formula & symmetry & system & experiment & theory & remark & result \\
\hline
Ga₃Al₂N₅ (gallium aluminum nitride) & I4̄m2, #119 & - & - & DFT (PBE) & - & V/N 11.3 Å³/atom \\
Sn₂Ge₃ (tin germanide) & R3̄m, #166 & -0.8% biaxial strain in the (0001) plane & - & DFT (PBE) & - & D(E) averaged from about 0.2 eV below to about 0.2 eV above EF 0.068 states/eV per atom; total energy per atom referenced to zero strain 1.461 meV per atom; half-trace of the in-plane stress tensor (compression negative) -0.915 GPa \\
Nb2VN3 & P-6m2 & +3.6% biaxial strain in the (0001) plane, other dimensions held & - & DFT-LDA & - & D(E) averaged from about 0.4 eV below to about 0.4 eV above EF 0.272 states/eV per atom \\
Ta₂AsP & Imm2, #44 & +1.6% biaxial strain in the (100) plane & - & DFT (PBEsol) & - & longest Ta bond length in the first coordination shell 2.624 Å; out-of-plane strain normal to (100) -1.317 % \\
Si₈C₇Ge & Pm, #6 & - & - & DFT (r2SCAN) & - & D(E) averaged from about 0.4 eV below to about 0.4 eV above EF 0.076 states/eV per atom \\
CoNi₄Si₁₀ (cobalt nickel silicide) & Immm, #71 & -3% biaxial strain in the (100) plane & - & DFT-LDA & - & D(E) averaged from about 0.4 eV below to about 0.4 eV above EF 0.210 states/eV per atom \\
HfGeW₂O₁₀ & Pmm2, #25 & - & - & DFT (PBEsol) & - & ΔEf -2.24 eV atom⁻¹ \\
ilmenite-type LiTaO₃ & - & - & - & DFT (PBE) & without LO-TO splitting & maximum zone-center phonon frequency (no LO-TO splitting) 768 cm⁻¹ \\
Hf3TiS8 & - & sheet & - & DFT (PBEsol) & - & mean nearest-neighbour distance 2.479 Å; vertical distance between the top and bottom atoms 2.955 Å; unit cell dimension a 3.548 Å; lattice constant b 12.26 Å; mean S-site bond distance (CN = 3) 2.500 Å \\
hcp Zn & P63/mmc & - & - & vdW-DF2 & - & basal-plane resistivity scaling figure of merit (ρ0λ) 9.012 10⁻¹⁶ Ω m²; ρλ product along [001] 8.127 10⁻¹⁶ Ω m² \\
Sc₃AlN₄ (scandium aluminum nitride) & I4/mmm, #139 & +1% biaxial strain in the (001) plane, other dimensions held & - & DFT (r2SCAN) & - & calculated direct gap Eg,dir 0.795 eV \\
CdZn₂Se₃ (cadmium zinc selenide) & P3m1, #156 & P3m1 order with 17% unlike pairs & - & HSE06@PBE & - & calculated Eg 1.61 eV \\
Ba₂OBr₂ & Cmmm, #65 & - & - & DFT (PBE) & - & V/N 31.4 Å³/atom \\
Sc₃Ga₂N₅ (scandium gallium nitride) & R3̄m, #166 & - & - & DFT (PBE) & - & ΔEf -1.12 eV atom⁻¹ \\
LuGaO₃ (lutetium gallium oxide) & P6₃/mmc, #194 & - & - & PET-OMAD-S (machine-learned potential) & - & softest optical mode frequency at q = 0 (negative if unstable) 66.25 cm⁻¹ \\
Ba2LaNbO6 & Fm-3m & on the lattice of Ba2YNbO6 & - & PET-OMat-S (machine-learned potential) & - & polycrystalline P-wave velocity 6.238 km/s; aggregate shear-wave velocity VS 3.098 km/s; θD^el 414.1 K \\
MgO & Fm-3m & - & band gap 7.83 eV (rock salt) & DFT (PBEsol) & - & calculated Eg 4.63 eV \\
ScTaB₄ (scandium tantalum boride) & Pmmm, #47 & - & - & DFT-LDA & doubtful: it includes the strain energy of another functional's geometry & ΔEf -0.96 eV atom⁻¹ \\
SnSe (tin selenide) & - & two-dimensional structure & - & DFT (PBE) & - & calculated Eg 0.77 eV \\
K₂TeBrF₆ & Fm3̄m, #225 & at 4 GPa & - & DFT (PBEsol) & - & V/N 20.1 Å³/atom \\
CaFe₂HfO₆ (calcium iron hafnium oxide) & R32, #155 & at 3 GPa & - & DFT (PBE) & - & net magnetization 0.59 Bohr magnetons per atom \\
ScInO₃ (scandium indium oxide) & C2/m, #12 & - & - & MACE-MPA-0 (machine-learned potential) & - & V/N 13.0 Å³/atom \\
In2Ge2O7 & Fd-3m & +3.6% biaxial strain in the (001) plane, other dimensions held & - & DFT (PBEsol) & - & electron effective mass 0.14 m_0 \\
SnTiTe₄ (tin titanium telluride) & P3̄m1, #164 & at 3 GPa & - & rev-vdW-DF2 & - & calculated Eg 0.00 eV \\
Hg₂Zn₃SeTe₄ & Imm2, #44 & +1.5% biaxial strain in the (001) plane & - & DFT (PBE) & - & V/N 31.8 Å³/atom \\
SnSbCl & P3m1, #156 & - & - & DFT (PBEsol) & - & Fermi velocity averaged over the Fermi surface 3.204 10⁵ m/s \\
cubic PbZrO₃ & Pm3̄m, #221 & - & - & revPBE & - & electron effective mass 0.28 m_0 \\
HfZrO4 & P-4m2 & - & - & DFT (PBEsol) & - & softest optical mode frequency at q = 0 (negative if unstable) 98.33 cm⁻¹ \\
GeSi4C5 & Imm2 & - & - & DFT (r2SCAN) & - & V/N 10.6 Å³/atom \\
VRuN (vanadium ruthenium nitride) & I4̄m2, #119 & - & - & r²SCAN+SOC & - & D(E) averaged from about 0.2 eV below to about 0.2 eV above EF 0.789 states/eV per atom \\
LaYAl₂O₆ (lanthanum yttrium aluminum oxide) & R32, #155 & +2.4% biaxial strain in the (0001) plane, other dimensions held & - & DFT-LDA & - & calculated direct gap Eg,dir 4.442 eV \\
intermetallic PtHgIn & P3m1, #156 & P3m1 order with 67% unlike pairs & - & LAK & - & D(E) averaged from about 0.4 eV below to about 0.4 eV above EF 0.359 states/eV per atom \\